Simulation summary

Crystal & Symmetry & System & Theory & Result & expt. \\
\hline
strontium hydroxide fluoride (Sr(OH)F) & Pnma & - & r2SCAN+rVV10 & calculated lowest direct bandgap 6.27 eV & - \\
Ba3Ge7S17 & P1 & - & HSEsol & calculated lowest direct bandgap 2.61 eV; ρ 3.64 g cm⁻³; formation energy with respect to competing phases 57 meV/atom & - \\
Al3 C3 Lu1 & P6$_{3}$/mmc & - & r2SCAN & calculated lowest direct bandgap 1.48 eV & - \\
Ga1 Re1 Si1 & P4/nmm & - & HSE06 & calculated lowest direct bandgap 1.29 eV & - \\
O6 Pd2 Th1 & P-31m & - & HSE06 & calculated lowest direct bandgap 3.06 eV & - \\
Pd1 S6 Ta2 & C2/m & - & HSE06 & calculated lowest direct bandgap 0.66 eV & - \\
B2 Ca1 Cd1 O5 & P2$_{1}$/c & - & r2SCANh & calculated lowest direct bandgap 4.76 eV; ρ 4.01 g cm⁻³; formation energy with respect to competing phases 6 meV/atom & - \\
Br3 Mo1 Se1 & C2/m & - & HSE06 & calculated lowest direct bandgap 1.25 eV & - \\
As2 K4 Zn1 & R-3m & - & HSE06 & calculated lowest direct bandgap 1.49 eV & - \\
Ca1 Cu1 S3 Y1 & Cmcm & - & HSE06 & calculated lowest direct bandgap 2.49 eV; ρ 3.85 g cm⁻³; formation energy with respect to competing phases -2 meV/atom & - \\
Cr5 Na1 Se8 & C2/m & - & r2SCAN & calculated lowest direct bandgap 0.47 eV & - \\
lutetium orthoborate (LuBO$_{3}$) & P2$_{1}$ & - & r2SCANh & calculated lowest direct bandgap 6.99 eV; ρ 7.71 g cm⁻³; formation energy with respect to competing phases 115 meV/atom & LuBO3 (phase not stated): density 6.9 g/cm³ \\
chalcopyrite zinc silicon diarsenide & I-42d & - & r2SCANh & calculated lowest direct bandgap 1.87 eV; ρ 4.73 g cm⁻³; formation energy with respect to competing phases -117 meV/atom & smallest direct gap 2.13 eV (chalcopyrite, 298 K), density 4.7 g/cm³ (chalcopyrite) \\
sodium manganese(III) oxide (NaMnO$_{2}$) & C2/c & - & r2SCANh & calculated lowest direct bandgap 2.37 eV; ρ 4.37 g cm⁻³ & NaMnO2 (β, Pmmn): density 4.2 g/cm³ \\
As1 Ca1 Li1 & P6$_{3}$/mmc & - & HSE06 & calculated lowest direct bandgap 2.16 eV & - \\
I4 Na4 Se1 Sr1 & I-4 & - & HSE06 & calculated lowest direct bandgap 4.14 eV & - \\
CaICl & P3m1 & - & HSE06 & calculated lowest direct bandgap 5.18 eV & - \\
double perovskite Cs$_{2}$NaInF$_{6}$ & - & - & HSE06 & calculated lowest direct bandgap 7.87 eV & - \\
Au2 Ba1 O4 & I4$_{1}$/a & - & r2SCAN+rVV10 & calculated lowest direct bandgap 1.92 eV & - \\
Ca1 Na4 O3 & P-1 & - & HSE06 & calculated lowest direct bandgap 3.69 eV & - \\
trithallium phosphate (Tl$_{3}$PO$_{4}$) & P6$_{3}$ & - & PBE & calculated lowest direct bandgap 2.84 eV & - \\
Ge1 Hg2 Se4 & I-42m & - & HSEsol & calculated lowest direct bandgap 1.36 eV; ρ 6.80 g cm⁻³; formation energy with respect to competing phases 10 meV/atom & Ge1 Hg2 Se4 (I-4): band gap 1.17 eV (powder, UV-vis diffuse reflectance); Ge1 Hg2 Se4 (low-temperature tetragonal, I-4): density 7.231 g/cm³ (calculated from lattice parameters, X-ray) \\
Cl2 I12 In2 Th3 & C2 & spin-paired calculation & r2SCAN+rVV10 & calculated lowest direct bandgap 2.37 eV & - \\
Cs1 O12 Se2 Ta3 & P-3m1 & - & HSE06 & calculated lowest direct bandgap 4.21 eV; ρ 5.89 g cm⁻³; formation energy with respect to competing phases -45 meV/atom & - \\
PGO (Pb$_{5}$Ge$_{3}$O$_{11}$) & P-6 & - & HSE06 & calculated lowest direct bandgap 3.46 eV & Pb5Ge3O11 (P3): band gap 3.2 eV (single crystal, approximate) \\
F3 Hg1 Tl1 & R3c & - & HSE06 & calculated lowest direct bandgap 3.87 eV; ρ 8.26 g cm⁻³; formation energy with respect to competing phases 25 meV/atom & - \\
LiMg2AgC6 & P-1 & - & HSE06 & calculated lowest direct bandgap 3.98 eV & - \\
Ba1 Co2 O4 & Imm2 & - & r2SCAN+U & calculated lowest direct bandgap 1.55 eV & - \\
Cr1 O8 Rb1 S2 & C2/m & - & r2SCAN & calculated lowest direct bandgap 2.86 eV & - \\
Bi1 Cs1 O6 Te1 & P312 & - & HSE06 & calculated lowest direct bandgap 3.15 eV & - \\
yttrium triiodide (YI$_{3}$) & R-3 & - & HSE06 & calculated lowest direct bandgap 3.92 eV & - \\
lanthanum(III) fluoride (LaF$_{3}$) & I4/mmm & - & HSE06 & calculated lowest direct bandgap 8.06 eV & LaF3 (P-3c1): band gap 9.7 eV \\